Calculated properties

We ran r2SCAN meta-GGA on Sr2Ir [No. 225] and found that its a is 7.213 Å, its mass density is 6.504 g/cc, its mean nearest-neighbour (NN) spacing is 3.123 Å and its mean Ir–neighbor distance (8 nearest neighbors) is 3.123 Å. When ordered BiSbS1.5Te1.5 [No. 166] is calculated with r2SCAN+D3(BJ), the a is 4.147 Å, the c-axis length is 58.86 Å, the mass density is 6.482 g/cc and the mean nearest-neighbour (NN) spacing is 2.900 Å. When GaAl2N3 [No. 186] (at 16 GPa) is calculated with r2SCAN meta-GGA, the a is 3.064 Å, the c-axis length is 14.81 Å, the mass density is 4.569 g/cc, the mean nearest-neighbour (NN) spacing is 1.859 Å, the minimum distance from Al to its nearest neighbors is 1.852 Å and the distance from Al to its farthest first-shell neighbor is 1.857 Å. When MgCdSc8Zr2 [I4/mmm] (+1.6% biaxial strain in the (110) plane) is calculated with r2SCAN meta-GGA, the a is 4.595 Å, the c-axis length is 27.59 Å, the mass density is 3.871 g/cc, the mean nearest-neighbour (NN) spacing is 3.185 Å, the minimum distance from Mg to its nearest neighbors is 3.161 Å and the distance from Mg to its farthest first-shell neighbor is 3.290 Å. We ran r2SCAN meta-GGA on CaAg4P2 [Cmmm] (at 2.5 GPa) and found that its a is 4.100 Å, its lattice constant b is 14.96 Å, its c-axis length is 4.082 Å, its mass density is 7.077 g/cc, its mean nearest-neighbour (NN) spacing is 2.557 Å and its minimum distance from Ag to its nearest neighbors is 2.591 Å. When Bi2O2S [Pnnm] is calculated with r2SCAN meta-GGA, the a is 3.921 Å, the lattice constant b is 11.96 Å, the c-axis length is 3.849 Å, the mass density is 8.865 g/cc and the mean nearest-neighbour (NN) spacing is 2.368 Å. Experimentally, Bi2O2S (Pnnm) has a = 3.874 Å (X-ray diffraction, on the paper's own axes). When ordered Ge0.25Si0.75 [No. 63] ((001)-plane biaxial strain: -2.25%) is calculated with r2SCAN meta-GGA, the a is 7.591 Å, the lattice constant b is 10.72 Å, the c-axis length is 3.930 Å, the mass density is 3.257 g/cc, the mean nearest-neighbour (NN) spacing is 2.326 Å and the minimum distance from Si to its nearest neighbors is 2.313 Å. When Ag2Ga2GeO6 [No. 12] (at 3 GPa) is calculated with DFT (PBEsol), the a is 5.051 Å, the lattice constant b is 8.762 Å, the c-axis length is 6.241 Å, the mass density is 6.411 g/cc, the mean nearest-neighbour (NN) spacing is 1.944 Å and the minimum distance from Ga to its nearest neighbors is 1.959 Å. We ran HSE06+D3 on VSeBr [No. 11] (at 4 GPa) and found that its a is 5.834 Å, its lattice constant b is 3.570 Å, its c-axis length is 6.014 Å, its mass density is 5.563 g/cc, its mean nearest-neighbour (NN) spacing is 2.455 Å and its minimum distance from Se to its nearest neighbors is 2.381 Å. We ran r2SCAN meta-GGA on ordered CuS0.25Se0.25Te0.5 [No. 156] and found that its a is 3.843 Å, its c-axis length is 13.44 Å, its mass density is 5.992 g/cc, its mean nearest-neighbour (NN) spacing is 2.362 Å, its minimum distance from Se to its nearest neighbors is 2.308 Å and its distance from Se to its farthest first-shell neighbor is 2.387 Å. We ran HSE06 hybrid DFT on SrYScTe4 [No. 10] and found that its a is 7.451 Å, its lattice constant b is 4.357 Å, its c-axis length is 8.105 Å, its mass density is 4.827 g/cc, its mean nearest-neighbour (NN) spacing is 3.026 Å and its conventional unit cell angle β is 106.9 °. We ran r2SCAN meta-GGA on CuAu-type AIS and found that its a is 4.021 Å, its c-axis length is 6.074 Å, its mass density is 4.849 g/cc and its mean nearest-neighbour (NN) spacing is 2.504 Å. In the lab, AgInS2 (chalcopyrite, I-42d) shows a density of 4.97 g/cm³.